{"formula": "VCoGe", "sg": "F-43m", "xc": "DFT (PBEsol)", "modulus of rigidity (Hill average) [GPa]": 95.28, "Hill Young's modulus E_H [GPa]": 245.9, "elastic constant C11 [GPa]": 317.1, "elastic constant C12 [GPa]": 135.1, "elastic constant C44 [GPa]": 98.23}
{"formula": "CsCaIrH6", "sg": "F-43m, No. 216", "xc": "DFT (PBEsol)", "conduction-band effective mass [m_0]": 0.98}
{"formula": "Ca4Sc6O13", "sg": "I-43m", "xc": "TM", "remark": "doubtful", "m_h* (harmonic average over directions) [m_0]": 5.669}
{"formula": "MgZn2O3", "sg": "P3m1", "case": "+4.5% biaxial strain in the (0001) plane, other dimensions held", "xc": "CAM-B3LYP", "calculated minimum direct band gap [eV]": 5.814, "lab value": "MgZn2O3 (alloy, P63mc): band gap 3.99 eV (film, optical transmission)"}
{"formula": "MgLuNO", "sg": "P4/mmm, No. 123", "xc": "MACE-MPA-0 (machine-learned potential)", "cell volume per atom [Å³ per atom]": 11.8}
{"formula": "LiZrPdGa", "sg": "F-43m", "xc": "r²SCAN0", "calculated band gap [eV]": 1.88}
{"formula": "HfGaAl", "sg": "Imma, No. 74", "xc": "DFT (r2SCAN)", "lattice parameter a [Å]": 5.211, "b [Å]": 5.231, "lattice constant c [Å]": 7.364, "calculated density [g/cc]": 9.107, "mean NN distance [Å]": 2.748}
{"formula": "SrWO4", "sg": "I41/a, No. 88", "case": "fixed BaWO4 cell", "xc": "hybrid DFT (HSE06)", "calculated minimum direct band gap [eV]": 6.099}
{"formula": "Au2AlAsS4", "sg": "P1, No. 1", "xc": "MACE-MPA-0+D3(BJ) (machine-learned potential)", "E_form [eV per atom]": -0.30}
{"formula": "Mg3Hf2", "sg": "R-3m", "xc": "r²SCAN+SOC", "E_form [eV per atom]": 0.03}
{"formula": "Cs2AlH5", "sg": "P4/mmm, No. 123", "xc": "PBEsol+D3(BJ)", "elastic constant C13 [GPa]": 12.81, "elastic constant C33 [GPa]": 63.21, "elastic constant C44 [GPa]": 25.92, "VRH Poisson's ratio": 0.185, "longitudinal wave velocity of the polycrystalline aggregate [km/s]": 3.715, "transverse wave speed c_T in a polycrystalline solid [km/s]": 2.309}
{"formula": "ZrFeRhGa", "sg": "F-43m, No. 216", "xc": "MACE-MPA-0 (machine-learned potential)", "cell volume per atom [Å³ per atom]": 15.1}
{"formula": "SrCu2Te2", "sg": "I4/mmm, No. 139", "case": "-2.4% axial strain in the [100] direction", "xc": "LDA (VWN)", "remark": "doubtful: the gap is so narrow that the bands may be crossed or inverted", "calculated minimum direct band gap [eV]": 0.136}
{"formula": "MgTiAuLi", "sg": "F-43m, No. 216", "xc": "DFT (PBEsol)", "E_form [eV per atom]": -0.32}
{"formula": "CsSrH2F", "sg": "P4/mmm, No. 123", "case": "at 1.5 GPa", "xc": "DFT (LDA)", "static k value": 21.1}
{"formula": "ordered Ge0.625Si0.375", "sg": "Cm, No. 8", "case": "+1% isotropic strain within the (010) plane", "xc": "hybrid DFT (HSE06)", "remark": "without LO-TO splitting", "maximum zone-center phonon frequency (no LO-TO splitting) [cm-1]": 410}
{"formula": "CdI2-type VI2", "sg": "P-3m1, No. 164", "xc": "HSE06+D3", "remark": "without LO-TO splitting", "maximum zone-center phonon frequency (no LO-TO splitting) [cm-1]": 212}
{"formula": "HfCrC", "sg": "P3m1, No. 156", "xc": "hybrid DFT (HSE06)", "frequency of the lowest Γ-point optical mode (negative values denote imaginary frequencies) [cm-1]": 180.8}
{"formula": "PdPt5Ag2", "sg": "Immm", "case": "+1.6% uniaxial strain along [001], other dimensions held", "xc": "WC", "calculated band gap [eV]": 0.00}
{"formula": "AlRu2B2", "sg": "P4/mbm, No. 127", "xc": "AM05", "cell volume per atom [Å³ per atom]": 10.1}
{"formula": "W2Pt", "sg": "I4/mcm, No. 140", "xc": "DFT (LDA)", "calculated band gap [eV]": 0.00}
{"formula": "Lu4N3", "sg": "I4/mmm, No. 139", "xc": "WC", "DOS within ~0.2 eV of E_F [states/eV per atom]": 0.282}
{"formula": "Z-phase TaCrN", "sg": "P4/nmm", "xc": "DFT (PBEsol)", "DOS within ~0.2 eV of E_F [states/eV per atom]": 0.360, "modulus of rigidity (Hill average) [GPa]": 187.6, "Hill Young's modulus E_H [GPa]": 471.8, "elastic constant C11 [GPa]": 615.3, "elastic constant C12 [GPa]": 269.6, "elastic constant C13 [GPa]": 153.2}
{"formula": "LaYHgZn", "sg": "F-43m", "xc": "PET-OMat-S (machine-learned potential)", "remark": "without LO-TO splitting", "maximum zone-center phonon frequency (no LO-TO splitting) [cm-1]": 115}